Computed values

formula, symmetry, case, measured, method, average volume per atom [Å³ per atom]
Al₂Ni₂CoTi, Amm2, at p = 4 GPa, -, DFT-PBEsol, 12.0
In, I4̄3d, -, In (I4/mmm): volume = 26.02 Å³/atom (diffraction), rSCAN, 26.6